Computed values

According to PBEsol, VPd2Au (Cmcm) (remark: not the ground state) has a theoretical band gap of 0.00 eV.
According to PBEsol+DMFT, Na2Co2TeO6 (C2/m) has a largest long-lived d-shell local moment in the paramagnetic state of 2.875 μ_B and a largest instantaneous d-shell magnetic moment of 2.899 μ_B.
According to PBEsol+U, MgCdZnSe3 (P6_3mc) (pressurized to 3 GPa) has an average volume per atom of 24.1 Å3/atom.
At the WC level, Heusler TiCo2Al (Fm-3m) (+3% axial strain in the [001] direction) shows a magnetic moment per atom of 0.24 μB/atom. When unstrained TiCo2Al (Fm-3m) is measured, the saturation moment per atom is 0.177 μB (at 4.2 or 5 K).
At the SevenNet-0 (machine-learned potential) level, Y3Tl (Pm-3m) (+0.75% isotropic strain within the (111) plane) (remark: without LO-TO splitting) shows a highest Γ-point phonon frequency of 125 cm^-1.
At the rigid-ion Morse (force field) level, strontium titanate (SrTiO3) (R3m) (remark: doubtful) shows an average volume per atom of 12.1 Å3/atom. Measurements on SrTiO3 (Pm-3m) find a volume of 11.85 Å³/atom (diffraction).
According to SOGGA11, Co3Pd2 (R-3m) (ferromagnetic) has a magnetic moment per atom of 1.17 μB/atom.
At the r²SCAN level, In5GaP4Sb2 (Pmm2) (+0.8% isotropic strain within the (010) plane) shows an a of 4.251 Å, a lattice constant b of 4.309 Å, a lattice constant c of 18.28 Å, a theoretical density of 5.013 g/cm^3, a nearest-neighbor distance averaged over all atoms of 2.603 Å and a smallest first-neighbour distance of phosphorus of 2.462 Å.
According to PBEsol, FePtPdNi (Pmm2) (-2.4% isotropic strain within the (100) plane) has an average volume per atom of 12.8 Å3/atom.
According to LDA, ε-iron monosilicide (P2_13) has an energy at which optical absorption first reaches 10 per micrometre of 0.239 eV.
According to MACE-MPA-0 (machine-learned potential), TiV4 (Fmmm) has a heat of formation of 0.04 eV atom⁻¹.
At the MS-PBEl level, Zn2GaMg (Pmma) (+2% axial strain in the [001] direction) shows a DOS within ~0.2 eV of EF of 0.312 states/eV per atom.
At the PET-OMAD-S (machine-learned potential) level, AuGa2 (Fm-3m) shows a Voigt–Reuss–Hill shear modulus of 11.71 GPa, an aggregate Young's modulus Y (VRH) of 33.59 GPa, a second-order elastic constant C11 of 92.97 GPa, a second-order elastic constant C12 of 80.07 GPa, a second-order elastic constant C44 of 17.45 GPa and a Poisson's ratio (Hill) of 0.434.
At the LDA level, RbKCo4Te4 (C2/m) (non-spin-polarized) (remark: doubtful: it includes the strain energy of another functional's geometry) shows an E − E(FM start) of -13.14 meV per Co atom.
According to PBEsol, Ta5TiGa2C2 (Amm2) has an average volume per atom of 14.3 Å3/atom.
At the PBEsol level, ordered Zr0.8Ti0.2Se (C2/m) shows an average volume per atom of 20.4 Å3/atom.
According to HSE12s, a 2D form of GeSc2Se4 has a theoretical band gap of 0.45 eV.
According to HSE06, Li3MgPd4Zn4 (Cm) has a theoretical band gap of 0.00 eV.
According to HSE06, BaSiP2O8 (C2/m) has an average volume per atom of 12.6 Å3/atom.
According to PBEsol+D3, Na2Al2SeS3 (C2) has an electron effective mass m* of 0.26 mₑ.
According to rev-vdW-DF2, C6H8O4 (P1) (pressurized to 4 GPa) (remark: doubtful) has an electron effective mass m* of 2.44 mₑ.
At the r²SCAN level, Mg2Sn2PAs3 (Amm2) shows an average volume per atom of 27.1 Å3/atom.
According to PBEsol, RhFeNi2O6 (R3) (ordered, space group R3, 75% unlike pairs) (remark: doubtful: two programs disagree under PBEsol) has a DOS within ~0.4 eV of EF of 0.667 states/eV per atom, a largest local magnetic moment (spin contribution) of 1.638 μ_B and an E − E(R3 order, 100% unlike pairs) of 4.564 meV per atom.
At the MS-B86bl level, NiCu (Pm-3m) shows a heat of formation of 0.12 eV atom⁻¹.